Simulation summary

r2SCAN run on MgBi4O8 [P1, #1] finished: lattice constant a = 5.780 Å, unit-cell edge length b = 6.018 Å, lattice constant c = 6.915 Å
rMS-RPBEl run on Hf2ZrRhAu2Al3 [Amm2], Ti substituting for Zr, 1 in 4 (remark: doubtful: it includes the strain energy of another functional's geometry) finished: energy of substitution = 0.6 eV
r2SCAN run on LiSrP [Pnma, #62] finished: atomic volume = 22 A^3/atom
LDA run on Sr2CuOsO6 [I4/m, #87], (100) slab, 5.3 Å thick (remark: doubtful: it includes the strain energy of another functional's geometry) finished: surface energy γ = 1.0 J/m²
PBEsol+DMFT run on HfVF6 [Fm-3m, #225], Cl on the F site, dopant: Cl, 4.17% finished: largest local d moment surviving at long times in the paramagnet = 2.963 μB, largest instantaneous d-shell magnetic moment = 2.994 μB
rev-vdW-DF2+U run on UO2Br [Cmcm], sheet, 1 layer finished: electron affinity (EA) = 5.7 eV
PBEsol run on ordered W1.5Mo0.5C [P2/m, #10], neutral C vacancy defect (site 2 of 4), supercell size: 36 atoms finished: electronic density of states near the Fermi level (within about 0.4 eV) = 0.497 states/eV per atom
r2SCAN+rVV10 run on VSb2Se4 [P-1, #2], W on the vanadium site (site 1 of 2), on 1 of 4 sublattice sites finished: electronic density of states near the Fermi level (within about 0.4 eV) = 0.332 states/eV per atom, DOS spin polarization near EF = 54.25 %, total spin magnetic moment of the cell = 6.986 μB, largest local magnetic moment (spin contribution) = 2.550 μB
r2SCAN run on In2GaAl3N6 [Pm, #6] finished: lattice constant a = 4.598 Å, unit-cell edge length b = 3.235 Å, lattice constant c = 9.782 Å
HSE06 run on TaVMo6 [P4/mmm, #123], neutral antisite vanadium on the Mo sublattice (site 2 of 3), supercell size: 32 atoms, reference: pure elements (remark: doubtful: it includes the strain energy of another functional's geometry) finished: formation energy E_f = -0.1 eV
HSE06 run on chalcopyrite MgSiP2, Hf on the Mg site, on 1 of 10 sublattice sites finished: calculated largest Eg near the Fermi energy = 1.452 eV, calculated highest occupied to lowest unoccupied eigenvalue gap = 0.134 eV, total spin magnetic moment of the cell = 1.999 μB, largest local magnetic moment (spin contribution) = 0.806 μB [observed: undoped MgSiP2 (I-42d): band gap = 2.2 eV]
HSE06 run on Fr4RbBr5 [Immm], (100) surface, 10.2 Å film finished: average nearest-neighbour interatomic distance = 3.527 Å, vertical distance between the film's topmost and bottommost nuclei = 7.742 Å, minimum distance between any two atoms = 3.334 Å